Task: estimate the r2SCAN+D3(BJ) result for AgScSe₂ (silver scandium selenide) [R3̄m, rhombohedral].
Answer: atomic volume 21.5 Å³/atom

Task: estimate the r2SCAN-L result for ordered MgSn₀.₅Si₀.₅N₂ [I4̄2m, tetragonal] (under 20 GPa).
Answer: atomic volume 10.9 Å³/atom

Task: estimate the PET-OMat-S (machine-learned potential) result for RbBrF6 [R-3m] (+1.5% biaxial strain in the (10-10) plane).
Answer: atomic volume 18.2 Å³/atom

Q: What does MACE-MPA-0 (machine-learned potential) give for Ta2Si [I4/mcm] (-1.2% uniaxial strain along [100])?
A: The atomic volume is 16.1 Å³/atom.

Q: What does LAK give for Y6Al2N [Fm-3m]?
A: The atomic volume is 25.4 Å³/atom.

Task: estimate the PET-MAD-S 1.6 (machine-learned potential) result for CaMg₂P₂ (calcium magnesium phosphide) [P3̄m1, trigonal].
Answer: atomic volume 21.5 Å³/atom

Task: estimate the r²SCAN result for intermetallic MgMo₂Rh₃ [P4/mmm, tetragonal].
Answer: atomic volume 14.6 Å³/atom

Task: estimate the GGA-PBEsol result for ordered Sc₀.₂₅Ga₀.₂₅Al₀.₅N [P3m1, trigonal].
Answer: atomic volume 11.6 Å³/atom

Q: What does WC give for LiAgIn2 [Fm-3m]?
A: The atomic volume is 19.3 Å³/atom.

Q: What does LDA give for HfZr3S3Se5 [P3m1]?
A: The atomic volume is 22.6 Å³/atom.

Q: What does r²SCAN give for C49 hafnium disilicide [Cmcm, orthorhombic] (under 8 GPa)?
A: The atomic volume is 15.3 Å³/atom.
In the lab, HfSi2 (Cmcm) at ambient pressure shows a volume of 16.23 Å³/atom (diffraction).

Task: estimate the PET-OMAD-S (machine-learned potential) result for ordered Ba₀.₅Sr₀.₅AgP [P3̄m1, trigonal].
Answer: atomic volume 23.8 Å³/atom

Q: What does LAK give for NaLaRuH₆ (sodium lanthanum ruthenium hydride) [F4̄3m, cubic]?
A: The atomic volume is 11.0 Å³/atom.

Q: What does GGA-PBEsol give for Zr5Ru3 [P4/mmm] (-2.25% uniaxial strain along [110])?
A: The atomic volume is 17.9 Å³/atom.

Task: estimate the vdW-DF-cx result for ordered Hg₀.₈Cd₀.₂S₀.₆Se₀.₄ [I4mm, tetragonal].
Answer: atomic volume 21.2 Å³/atom

Q: What does PET-OMat-S (machine-learned potential) give for RuIr7 [Fm-3m]?
A: The atomic volume is 14.4 Å³/atom.